DFT results

formula  space group  case  experimental value  theory  remark  result
GeSiC$_2$  P$\bar{6}$m2, hexagonal  -  -  LDA  -  m$_e$* 0.36 m₀
CsAu3Se2  P-3m1  -  -  WC  -  theoretical direct gap E$_g$,dir 2.163 eV
MoP (molybdenum monophosphide)  P$\bar{6}$m2, hexagonal  -0.8% uniaxial strain along [0001]  -  PBEsol  -  mean strain normal to the load axis 0.265 %
Sc4AsP3  Pm-3m  -  -  LDA  -  volume per atom 18.0 A^3/atom
Pd (palladium)  Fm$\bar{3}$m, cubic  -  volume 14.71 Å³/atom (diffraction)  r²SCAN  -  volume per atom 14.9 A^3/atom
InGaN$_2$  P$\bar{4}$m2, tetragonal  +1.2% uniaxial strain along [001]  In0.5Ga0.5N (alloy, wurtzite, P63mc): band gap 1.75 eV (film, 295 K, optical absorption)  PBEsol  -  theoretical direct gap E$_g$,dir 0.258 eV
InGaAlP$_3$  P3m1, trigonal  +0.8% uniaxial strain along [0001]  -  LDA  -  m$_e$* 0.12 m₀
bcc niobium metal  -  -  -  PBEsol  -  DOS within ~0.4 eV of E$_F$ 1.337 states/eV per atom; highest zone-center phonon frequency of the computed cell 220.3 cm-1
2H-zinc(II) selenide  -  at 2 GPa  ZnSe (P63mc) at ambient pressure: volume 22.39 Å³/atom (diffraction)  PBE  -  volume per atom 22.8 A^3/atom
Hf$_2$NbCN$_2$  P3m1, trigonal  -  -  PBEsol  -  bulk elastic modulus 283 GPa
NbRuRhAl  P4mm  -  -  PET-OMat-S (machine-learned potential)  without LO-TO splitting  maximum zone-center phonon frequency (no LO-TO splitting) 341 cm-1
AlInSb$_2$  P$\bar{4}$m2, tetragonal  -  -  PBEsol  -  volume per atom 31.8 A^3/atom
LaAuSn  P6$_3$mc, hexagonal  -  -  r²SCAN  -  volume per atom 26.4 A^3/atom
thallium indium sulfide-II  R$\bar{3}$m, rhombohedral  -  volume 23.39 Å³/atom (diffraction)  PBEsol  -  volume per atom 23.4 A^3/atom
SiGe  P$\bar{3}$m1, trigonal  +1.2% uniaxial strain along [0001]  -  PBEsol  -  Debye characteristic temperature from elastic data 436.7 K
tetragonal zirconium oxide  -  +2% uniaxial strain along [110]  unstrained ZrO2 (P42/nmc): volume 11.13 Å³/atom (diffraction)  PET-OMat-S (machine-learned potential)  -  volume per atom 11.7 A^3/atom
rock-salt ScSe  Fm-3m  -  -  PBE  -  DOS within ~0.2 eV of E$_F$ 0.638 states/eV per atom; average Fermi velocity 6.305 10⁵ m/s
Au$_2$PdIn  P3m1, trigonal  -  -  PBEsol  -  minimum optical phonon frequency ω$_{min}$ at the Γ point (imaginary modes negative) 54.47 cm-1; c-axis electron-phonon resistivity at 300 K 11.86 micro-ohm cm
rock-salt scandium monoarsenide  Fm$\bar{3}$m, cubic  +1% biaxial strain in the (001) plane  unstrained ScAs (Fm-3m): resistivity 219 μΩ cm (powder, 300 K, four-lead)  PBEsol  -  phonon-induced electrical resistivity parallel to the basal plane at 300 K 15.60 micro-ohm cm; c-axis electron-phonon resistivity at 300 K 14.38 micro-ohm cm; λ 0.120; electronic mean free path at T = 300 K 26.64 nm
TiSi3C4  P3m1  -  -  LDA  -  volume per atom 10.7 A^3/atom
AgCuAl2  P2/m  -  -  EAM (force field)  doubtful: it relaxed to a cell whose proportions differ from the given one's by over 8%  minimum optical phonon frequency ω$_{min}$ at the Γ point (imaginary modes negative) 91.65 cm-1
zinc-blende GaP  F-43m  -1.5% biaxial strain in the (001) plane  unstrained GaP (zincblende, F-43m): smallest direct gap 2.8 eV (0 K)  rSCAN  -  theoretical direct gap E$_g$,dir 2.341 eV
Heusler MgNi$_2$In  -  -  -  PBEsol  -  C$_{44}$ 88.83 GPa; Poisson's ratio (Voigt–Reuss–Hill average) 0.339
C11b TaNi$_2$  -  +2% uniaxial strain along [110]  unstrained TaNi2 (I4/mmm): a = 3.154, c = 7.905 Å (diffraction)  PBEsol  -  a 3.162 Å; c lattice constant 7.751 Å; ρ$_{calc}$ 12.79 g/cm3; mean NN distance 2.558 Å; shortest Ta–neighbor distance in the first coordination shell 2.558 Å; distance from tantalum to the furthest atom in its first coordination sphere 2.603 Å